* Sc6Ni2Ge (Immm), (010) surface, no spin: r2SCAN meta-GGA specific surface energy 1.47 J/m2
* Cu2SnSeS2(1 1 0) surface (#36): r2SCAN meta-GGA specific surface energy 0.36 J/m2
* Ca3Ga2N4 (C2/c), (101) surface: r2SCAN meta-GGA specific surface energy 1.05 J/m2
* La12Ni6Ga(1 0 0) surface (#204), spin-restricted: r2SCAN meta-GGA work function Φ 3.03 eV
* Sr2Mg(BO3)2 (C2/m): a hybrid's calculation of manganese's light (HSE06 ΔSCF on r2SCAN+U's structure, scaled to measurement) Mn²⁺ emission energy 1.823 eV
* Ba4PdO6 (#167): r2SCAN meta-GGA net spin moment 0.00 Bohr magnetons per atom
* CdZnSe2 (#122): r2SCAN+rVV10 cell volume per atom 25.2 Å3/atom
* KHg(OCN)3 (#14): r2SCAN+rVV10 D_calc 3.56 g cm⁻³, E_coh per atom 4.99 eV/atom
* BaSrZnP2 (#36): r2SCAN+rVV10 cell volume per atom 28.0 Å3/atom
* NaMnGe (#129): r2SCAN meta-GGA maximum local moment m_max 3.92 μ_B, magnetisation μ_0M 0.70 T, abs((N_↑ − N_↓)/(N_↑ + N_↓)) at E_F 21 %, energy of the lowest non-ferromagnetic order relative to the ferromagnetic state 19 meV per magnetic atom
* Hf18Cu24Si12C (#38), spin-restricted: r2SCAN meta-GGA D_calc 10.37 g cm⁻³, E_coh per atom 5.44 eV/atom, N(E_F) 0.294 per eV per atom
* LiPd6Ge (Fm-3m), (331) surface: r2SCAN meta-GGA specific surface energy 1.41 J/m2
* MoGa2 (#70): r2SCAN meta-GGA net spin moment 0.00 Bohr magnetons per atom
* LaAu2 (#191): r2SCAN meta-GGA net spin moment 0.00 Bohr magnetons per atom
* Rb2InGe4As7 (#8): r2SCAN meta-GGA formation energy per atom -0.27 eV/atom
* MgAl2Se2S2 (#166): r2SCAN+U, scaled to measurement photoluminescence (PL) emission energy of divalent manganese from r2SCAN with a Hubbard U correction 1.70 eV